crystal	symmetry	system	theory	result	measured
LaYNi2Ge4	Amm2	-	GGA-PBEsol	V/N 18.0 Å³/atom	-
NiAs-type STi	-	at 3 GPa	r²SCAN	V/N 14.5 Å³/atom	STi (P63/mmc) at ambient pressure: volume 15.18 Å³/atom (diffraction)
ClH2I3ScY	P3m1	-	r2SCAN+D3(BJ)	calculated band gap 2.33 eV	-
Ga3Al3P4N2	P3m1	-	PBEsol+D3(BJ)-ATM	formation energy from the elements -0.43 eV atom⁻¹	-
InO6V2	C2/m	-	PET-OMat-S (machine-learned potential)	compression modulus 127 GPa	-
AlAsGa2N2	P3m1	on the lattice of Ga2AlN2P	GGA-PBEsol	density of states within about 0.2 eV of the Fermi energy 0.166 states/eV per atom	-
CSc4	Cmce	-	r²SCAN	mass density 3.074 g/cm³; average nearest-neighbor distance ⟨dNN⟩ 2.277 Å; length of lattice vector a 6.560 Å; b 11.55 Å; lattice constant c 5.472 Å; mean distance between the carbon site and the 6 closest atoms 2.295 Å	-
C3P2Ta5	R-3m	-	GGA-PBEsol	density of states within about 0.2 eV of the Fermi energy 0.268 states/eV per atom	-
Fe4NbTa4V3	P2/m	-	HSE	formation energy from the elements 0.27 eV atom⁻¹	-
Cu6GePt	P-6m2	-	HSE	calculated band gap 0.00 eV	-
V5MnSi2	P-4m2	-0.75% uniaxial strain along [001]	GGA-PBEsol	V/N 12.1 Å³/atom	-
B4InP3Sb2	R3m	-	rev-vdW-DF2	density of states within about 0.2 eV of the Fermi energy 0.099 states/eV per atom	-